crystal & symmetry & case & experiment & method & remark & result \\
\hline
chalcopyrite CuBSe$_2$ & - & -3% axial strain in the [110] direction & - & DFT (r2SCAN) & - & E(ε) − E(0) 7.377 meV per atom; uniaxial normal stress (compression negative) -4.742 GPa \\
Y$_2$N & I4$_1$/amd & - & - & PET-OMat-S (machine-learned potential) & without LO-TO splitting & highest optical phonon frequency at Γ 370 cm-1 \\
strontium pyroantimonate weberite & - & biaxially strained by -2.4% in the (001) plane & - & DFT (r2SCAN) & without LO-TO splitting & highest optical phonon frequency at Γ 831 cm-1 \\
Cu$_2$HgO$_4$ & I4$_1$/amd & - & - & PET-OMat-S (machine-learned potential) & without LO-TO splitting & highest optical phonon frequency at Γ 616 cm-1 \\
Pt3Ni2Cd & P4/mmm & - & - & PBEsol+DMFT & - & largest long-lived d-shell local moment in the paramagnetic state 0.386 Bohr magnetons; maximum instantaneous local moment of a d shell 1.064 Bohr magnetons; quasiparticle mass enhancement 1.704 \\
Si2Al3 & R-3m & on the lattice of Ga2Al3 & - & hybrid DFT (HSE06) & - & average DOS within approximately ±0.2 eV of the Fermi level 0.350 states/eV per atom \\
Ca$_2$PdAu & Fm-3m & biaxially strained by -0.5% in the (110) plane & - & hybrid DFT (HSE06) & - & frequency of the lowest Γ-point optical mode (negative values denote imaginary frequencies) 48.08 cm-1 \\
RuZnGa2 & P4/mmm & - & - & HSEsol+SOC & - & average DOS within approximately ±0.2 eV of the Fermi level 0.398 states/eV per atom; avg. Fermi velocity v$_F$ 6.345 10⁵ m/s \\
2H-YCuO$_2$ & - & biaxially strained by -1.6% in the (10-10) plane & - & WC & - & calculated E$_g$^dir 2.773 eV \\
HfZrSiP & R3m & - & - & PET-OMat-S (machine-learned potential) & - & formation energy per atom -0.91 eV per atom \\
AuIn$_4$AlTe$_8$ & P-42m & - & - & DFT (r2SCAN) & without LO-TO splitting & highest optical phonon frequency at Γ 309 cm-1 \\
α-ThSi2-type LaSi2 & I41/amd & - & - & DFT (r2SCAN) & - & atomic volume 21.9 Å³/atom \\
CdSnZn$_2$Te$_4$ & I-4 & - & - & GW (G₀W₀@PBEsol) & - & calculated E$_g$^dir 1.769 eV \\
TaTiSi4 & C2/m & - & - & DFT-PBEsol & - & average DOS within approximately ±0.2 eV of the Fermi level 0.486 states/eV per atom; direction-averaged Drude plasma frequency 5.275 eV; ρ × λ (directional average) 10.91 10⁻¹⁶ Ω m² \\
GeSi$_6$C & R3m & +0.8% axial strain in the [1-100] direction & - & DFT (r2SCAN) & without LO-TO splitting & highest optical phonon frequency at Γ 743 cm-1 \\
wurtzite zinc(II) oxide & P6$_3$mc & biaxially strained by +2.4% in the (10-10) plane & unstrained ZnO (wurtzite, P63mc): band gap = 3.4 eV (300 K) & TASK & - & calculated E$_g$ 2.00 eV \\
Ba$_3$Sr$_3$S$_2$Se$_4$ & Cm & - & - & MACE-MPA-0+D3(BJ) (machine-learned potential) & - & atomic volume 32.1 Å³/atom \\
NbAg4 & I4/m & - & - & DFT-PBEsol & - & atomic volume 16.7 Å³/atom \\
ordered Mg$_{0.2}$Cd$_{0.8}$S$_{0.6}$Te$_{0.4}$ & I-4m2 & - & - & PET-OMat-S (machine-learned potential) & - & atomic volume 29.6 Å³/atom \\
Mn2CoSn & F-43m & +2.4% uniaxial strain along [111], other dimensions held & unstrained Mn2CoSn (F-43m): saturation moment per atom = 0.745 μB (polycrystal, 5 K, SQUID) & DFT-PBEsol & doubtful & net magnetic moment μ 0.75 μB per atom \\
SrPd$_2$In & P6$_3$/mmc & +0.5% axial strain in the [11-20] direction & - & DFT-PBEsol & without LO-TO splitting & highest optical phonon frequency at Γ 190 cm-1 \\
ordered BeS$_{0.8}$Te$_{0.2}$ & I-4m2 & - & - & DFT-PBEsol & - & static dielectric constant κ 7.8 \\
ordered Pd$_2$Ge$_{0.5}$Si$_{0.5}$ & P4/mmm & - & - & PET-OMat-S (machine-learned potential) & - & atomic volume 16.3 Å³/atom \\
GaAl$_2$Sb$_3$ & C222$_1$ & - & - & DFT (LDA) & doubtful: it includes the strain energy of another functional's geometry & formation energy per atom -0.14 eV per atom \\